When orthorhombic lead tin titanium oxide (Pb2SnTiO6) [#25] is calculated with GGA-PBE, the volume is 14.9 Å³/atom.

We ran PBE+U on rhombohedral rubidium cobalt zirconium fluoride (Rb2Co3ZrF12) [#166] and found that its volume is 17.5 Å³/atom.

When fcc Co is calculated with optB86b-vdW, the volume is 10.6 Å³/atom. Experiment gives it a volume of 11.17 Å³/atom (diffraction).

When tetragonal calcium iron nickel oxide (Ca2FeNiO6) [#123] is calculated with GGA-PBEsol, the volume is 10.2 Å³/atom.

We ran rev-vdW-DF2 on orthorhombic AlB7N8 [#44] and found that its volume is 9.7 Å³/atom.

When monoclinic SnGe2Si3N8 [#6] (+1% uniaxial strain along [010]) is calculated with GGA-PBE, the volume is 12.2 Å³/atom.

We ran GGA-PBE on Cs2Se [P63/mmc] (at 2 GPa) and found that its volume is 38.6 Å³/atom.

We ran PET-OMat-S (machine-learned potential) on orthorhombic Ni3Cu3Sn2 intermetallic [#25] (at 6 GPa) and found that its volume is 13.0 Å³/atom.

When YLuO3 [P3m1] is calculated with revTPSS, the volume is 13.0 Å³/atom.

We ran r²SCAN on monoclinic NbW2CN2 [#5] and found that its volume is 10.5 Å³/atom.

When MoWO6 [P4mm] is calculated with GGA-PBEsol, the volume is 13.9 Å³/atom.

When rhombohedral PbCdSeTe [#160] (+0.8% uniaxial strain along [0001]) is calculated with AM05, the volume is 27.9 Å³/atom.

When orthorhombic IrAgCuIn intermetallic [#47] (-1.5% biaxial strain in the (001) plane) is calculated with GGA-PBEsol, the volume is 15.1 Å³/atom.

We ran GGA-PBE on rhombohedral MnOsPtGa intermetallic [#160] (+1.5% uniaxial strain along [0001]) and found that its volume is 14.4 Å³/atom.

We ran GGA-PBE on fcc Mo and found that its volume is 16.1 Å³/atom. Experimentally, Mo (Im-3m) has a volume of 15.57 Å³/atom (diffraction).

We ran SevenNet-l3i5 (machine-learned potential) on TiPtSi [Pnma] and found that its volume is 15.0 Å³/atom.

We ran SevenNet-0 (machine-learned potential) on tetragonal La3Si2N3O4 [#119] and found that its volume is 12.0 Å³/atom.

When fcc YH3 (+1.2% biaxial strain in the (001) plane) is calculated with AM05, the volume is 8.3 Å³/atom. As measured, unstrained YH3 (P-3c1) has a volume of 9.57 Å³/atom (diffraction).

We ran GGA-PBE on orthorhombic yttrium iron boride (YFeB2) [#62] and found that its volume is 11.6 Å³/atom.

When monoclinic AgAlB4C4 [#10] (-0.5% uniaxial strain along [001]) is calculated with GGA-PBE, the volume is 9.6 Å³/atom.

We ran GGA-PBE on cubic aluminum indium arsenide (AlIn3As4) [#215] and found that its volume is 27.8 Å³/atom.

When orthorhombic Pt4GeSi3 [#36] (-0.5% biaxial strain in the (001) plane) is calculated with PET-OMAD-S (machine-learned potential), the volume is 15.1 Å³/atom.

We ran GGA-PBEsol on orthorhombic strontium yttrium iridium carbide (SrYIr4C4) [#22] (at 2 GPa) and found that its volume is 13.9 Å³/atom.

We ran PBEsol+D3(BJ) on tetragonal magnesium mercury selenide (MgHgSe2) [#115] and found that its volume is 26.5 Å³/atom.

When tetragonal SnGeN2 [#122] is calculated with PET-MAD-S 1.6 (machine-learned potential), the volume is 14.4 Å³/atom.

We ran PET-MAD-S 1.6 (machine-learned potential) on VMoCo2Si2 [Pmn21] (-1.5% biaxial strain in the (001) plane) and found that its volume is 11.8 Å³/atom.

When Pt3Zn2Al [P4/mmm] is calculated with GGA-PBE, the volume is 14.6 Å³/atom.

We ran r²SCAN on monoclinic PtIr7Ge7Si [#8] and found that its volume is 15.5 Å³/atom.

We ran PET-OMat-S (machine-learned potential) on orthorhombic hafnium niobium nitride (HfNb3N4) [#44] and found that its volume is 11.1 Å³/atom.

We ran GGA-PBEsol on tetragonal magnesium zinc oxide (MgZn4O5) [#119] (+3% biaxial strain in the (110) plane) and found that its volume is 12.0 Å³/atom.

We ran GGA-PBE on HfTi2SiO8 [C2/m] (-2% biaxial strain in the (001) plane) and found that its volume is 10.2 Å³/atom.

When rhombohedral Pb7S4Se3 [#166] (-1% uniaxial strain along [11-20]) is calculated with GGA-PBE, the volume is 28.2 Å³/atom.